Simulation summary

| Compound | Space group | Case | Theory | Result | observed |
|---|---|---|---|---|---|
| InAl2N3 | P3m1, No. 156 | - | GGA-PBEsol | wavenumber of the lowest-lying optical phonon at the Brillouin zone centre (negative if imaginary) 105.2 cm-1 | - |
| YSc2In2N5 | Immm, No. 71 | +1.6% biaxial strain in the (001) plane | r²SCAN | wavenumber of the lowest-lying optical phonon at the Brillouin zone centre (negative if imaginary) 95.79 cm-1; mean high-frequency relative permittivity 8.872; long-wavelength index of refraction (isotropic average) 2.979 | - |
| GeZr2O6 | Immm, No. 71 | - | GGA-PBE | wavenumber of the lowest-lying optical phonon at the Brillouin zone centre (negative if imaginary) -294.9 cm-1 | - |
| SiGe | R-3m | +1% biaxial strain in the (10-10) plane | DFT-LDA | wavenumber of the lowest-lying optical phonon at the Brillouin zone centre (negative if imaginary) 83.83 cm-1 | - |
| 2H-SiC | - | +1.12% shear strain between [0001] and [1-100] | GGA-PBEsol | wavenumber of the lowest-lying optical phonon at the Brillouin zone centre (negative if imaginary) 253.4 cm-1; mean high-frequency relative permittivity 7.130; long-wavelength index of refraction (isotropic average) 2.670 | unstrained SiC (2H, P63mc): refractive index 2.6686 (at 500 nm); unstrained SiC (P63mc): electronic permittivity 6.84 (along c, long-wavelength limit of Cauchy fit to measured indices) |
| SnSi5 | P2/m, No. 10 | - | PET-OMAD-S (machine-learned potential) | wavenumber of the lowest-lying optical phonon at the Brillouin zone centre (negative if imaginary) 51.20 cm-1 | - |
| Li5ClBr4 | I4/mmm, No. 139 | - | GGA-PBE | wavenumber of the lowest-lying optical phonon at the Brillouin zone centre (negative if imaginary) -81.83 cm-1 | - |
| LaTi2SbO6 | Cm, No. 8 | - | SevenNet-l3i5 (machine-learned potential) | wavenumber of the lowest-lying optical phonon at the Brillouin zone centre (negative if imaginary) 53.13 cm-1 | - |
| WMoSe3Te | P3m1, No. 156 | -1.5% uniaxial strain along [1-100] | PET-OMat-S+D3(BJ) (machine-learned potential) | wavenumber of the lowest-lying optical phonon at the Brillouin zone centre (negative if imaginary) 23.86 cm-1 | - |
| Hf3Si3N8 | Pm, No. 6 | - | PET-MAD-S 1.6 (machine-learned potential) | wavenumber of the lowest-lying optical phonon at the Brillouin zone centre (negative if imaginary) 60.49 cm-1 | - |
| Ge5SnN8 | R-3m, No. 166 | - | SevenNet-l3i5+D3(BJ) (machine-learned potential) | wavenumber of the lowest-lying optical phonon at the Brillouin zone centre (negative if imaginary) 96.70 cm-1 | - |
| WMo2 | P-3m1 | - | GGA-PBEsol | wavenumber of the lowest-lying optical phonon at the Brillouin zone centre (negative if imaginary) 178.1 cm-1 | - |
| Cd2SeS | P-4m2, No. 115 | +1.5% biaxial strain in the (001) plane | GGA-PBEsol | wavenumber of the lowest-lying optical phonon at the Brillouin zone centre (negative if imaginary) 47.23 cm-1 | - |
| gamma-TiAl | P4/mmm, No. 123 | - | PET-OMAD-S (machine-learned potential) | wavenumber of the lowest-lying optical phonon at the Brillouin zone centre (negative if imaginary) 267.6 cm-1 | - |
| LaYTa2O8 | P2, No. 3 | - | SevenNet-l3i5+D3(BJ) (machine-learned potential) | wavenumber of the lowest-lying optical phonon at the Brillouin zone centre (negative if imaginary) 105.7 cm-1 | - |
| AlBP2 | P3m1 | - | DFT-LDA | wavenumber of the lowest-lying optical phonon at the Brillouin zone centre (negative if imaginary) 127.6 cm-1 | - |
| Lu3In2P5 | C2/m | - | SevenNet-l3i5 (machine-learned potential) | wavenumber of the lowest-lying optical phonon at the Brillouin zone centre (negative if imaginary) 50.07 cm-1 | - |
| Ni3AuSn2 | P-3m1, No. 164 | - | MACE-MPA-0 (machine-learned potential) | wavenumber of the lowest-lying optical phonon at the Brillouin zone centre (negative if imaginary) 65.69 cm-1 | - |
| alpha-BeSO4 | - | - | MACE-MPA-0 (machine-learned potential) | wavenumber of the lowest-lying optical phonon at the Brillouin zone centre (negative if imaginary) 168.8 cm-1 | - |
| LaFe5 | P6/mmm, No. 191 | - | GGA-PBEsol | wavenumber of the lowest-lying optical phonon at the Brillouin zone centre (negative if imaginary) 90.43 cm-1 | - |
| Ga3AsSb2 | I-4m2 | +1.2% uniaxial strain along [001] | GGA-PBEsol | wavenumber of the lowest-lying optical phonon at the Brillouin zone centre (negative if imaginary) 50.24 cm-1 | - |
| ScI3O9 | P63, No. 173 | - | SevenNet-0 (machine-learned potential) | wavenumber of the lowest-lying optical phonon at the Brillouin zone centre (negative if imaginary) 22.61 cm-1 | - |
| Pb2SSe | R-3m | -1% uniaxial strain along [1-100] | PET-MAD-S 1.6 (machine-learned potential) | wavenumber of the lowest-lying optical phonon at the Brillouin zone centre (negative if imaginary) 45.78 cm-1 | - |
| HfV3C4 | C2/m, No. 12 | - | GFN1-xTB (tight binding) | wavenumber of the lowest-lying optical phonon at the Brillouin zone centre (negative if imaginary) 140.8 cm-1 | - |